At the r2SCAN meta-GGA level, PtSn4 (No. 68) shows a theoretical density of 9.29 g cm⁻³, an energy relative to the most stable decomposition products of 43 meV atom⁻¹, an energy of cohesion of 3.96 eV/atom and an electronic density of states at the Fermi level N(EF) of 0.29 per eV per atom. At the r2SCAN meta-GGA level, NaPd (No. 194) shows a theoretical density of 5.56 g cm⁻³, an energy relative to the most stable decomposition products of 6 meV atom⁻¹, an energy of cohesion of 2.72 eV/atom and an electronic density of states at the Fermi level N(EF) of 0.28 per eV per atom. According to HSEsol, CsBr7 (R-3m) has a volume of 59 Å^3/atom. According to r2SCAN meta-GGA, NaLaSe2 (No. 166) has a volume of 29 Å^3/atom. According to r2SCAN meta-GGA, NaPd2H5 (No. 65) has a q_Bader(H) of -0.21 e. According to r2SCAN+D4, chlorine perchlorate (No. 4) has a formation enthalpy of 0.2 eV/atom. At the r2SCAN meta-GGA level, Hf2Ta2O9 (No. 14) shows a formation enthalpy of -3.4 eV/atom. According to r2SCAN+rVV10, Cu4TiS4 (I-42m) has a theoretical density of 4.68 g cm⁻³, an energy relative to the most stable decomposition products of -39 meV atom⁻¹ and an energy of cohesion of 4.47 eV/atom. According to DFT (PBE), Cs2TlBi (No. 225) has a theoretical density of 5.82 g cm⁻³, an energy relative to the most stable decomposition products of 162 meV atom⁻¹ and an energy of cohesion of 1.62 eV/atom. At the r2SCAN meta-GGA level, CoMn4O4(PO4) (No. 119) shows a theoretical density of 4.79 g cm⁻³, an energy of cohesion of 5.01 eV/atom and an electronic density of states at the Fermi level N(EF) of 0.12 per eV per atom. According to r2SCAN+U, Ba2CoTaO6 (No. 166) has a magnetic moment of 0.0 μB/atom. At the r2SCAN meta-GGA level, neodymium orthotantalate (No. 15) (remark: 4f moments left out) shows a magnetic moment of 0.0 μB/atom. At the r2SCAN+rVV10 level, PdTcBr6 (No. 146) shows a formation enthalpy of -0.5 eV/atom. According to a learned potential, on a structure that the potential relaxed and DFT didn't, Pd2Sb (No. 139) has a MLIP-relaxed volume (no DFT relaxation) of 16.68 Å^3/atom, an energy of formation ΔEf from a machine-learned interatomic potential at the geometry optimized with that potential rather than DFT of -0.483 eV/atom and an energy relative to competing phases from a machine-learning potential, on a geometry optimized with the potential but not with DFT of 64 meV atom⁻¹. According to HSE06 hybrid DFT, La3ZnAlS7 (P63) has a theoretical VBM–CBM gap of 3.3 eV. According to r2SCAN+U, LiCoSO3F3 (No. 2) has a formation enthalpy of -2.1 eV/atom. According to r2SCAN meta-GGA, Ru2SiTe4 (No. 227) has a formation enthalpy of 0.0 eV/atom. At the r2SCAN meta-GGA level, Rb2SrHfO4 (No. 13) shows a theoretical density of 6.08 g cm⁻³, an energy relative to the most stable decomposition products of 18 meV atom⁻¹ and an energy of cohesion of 5.38 eV/atom. As measured, MnO (Fm-3m) has a band gap of 3.6 eV (298 K). At the HSE06 hybrid DFT level, manganous oxide (No. 216) shows a theoretical VBM–CBM gap of 1.9 eV. When MgSe (zincblende, F-43m) is measured, the band gap is 4.0 eV. According to GW (G0W0@HSE06), magnesium selenide (No. 217) has a theoretical VBM–CBM gap of 5.0 eV. At the DFT (PBE) level, TiNb2Ga (No. 131) shows a formation enthalpy of -0.2 eV/atom. According to r2SCAN meta-GGA, potassium tin trichloride (No. 62) has a theoretical VBM–CBM gap of 3.4 eV. At the HSE06 hybrid DFT level, GaAl3N4 (No. 31) shows a magnetic moment of 0.0 μB/atom. According to r2SCAN+U, CdBeCrF4 (No. 85) has a maximum local magnetic moment of 2.92 μ_B, a μ0M of 0.00 T and an E(lowest non-FM order) − E(FM) of -95 meV per magnetic atom. According to r2SCAN+U, barium fluorotitanate (No. 166) has a volume of 14 Å^3/atom. At the r2SCAN meta-GGA level, TiAs (P63/mmc) shows an incompressibility of 127 GPa. In the lab, AlP3O9 (P21/c) shows a volume of 13.98 Å³/atom (296 K, diffraction). According to r2SCAN meta-GGA, aluminium metaphosphate (No. 155) has a volume of 16 Å^3/atom. According to r2SCAN meta-GGA, EuTa4C2N3 (No. 186) has a magnetic moment of 0.0 μB/atom. At the r2SCAN+rVV10 level, disilver selenide (No. 63) shows a magnetic moment of 0.0 μB/atom. According to r2SCAN meta-GGA, Cu3Mn3O8 (No. 12) has a theoretical density of 5.70 g cm⁻³, an energy relative to the most stable decomposition products of -5 meV atom⁻¹, an energy of cohesion of 4.67 eV/atom and an electronic density of states at the Fermi level N(EF) of 0.03 per eV per atom. According to r2SCAN+rVV10, potassium cuprate(III) (No. 47) has a magnetic moment of 0.0 μB/atom. According to r2SCAN+rVV10, PdI2Br (No. 15) has a theoretical density of 5.96 g cm⁻³, an energy relative to the most stable decomposition products of 28 meV atom⁻¹ and an energy of cohesion of 2.44 eV/atom.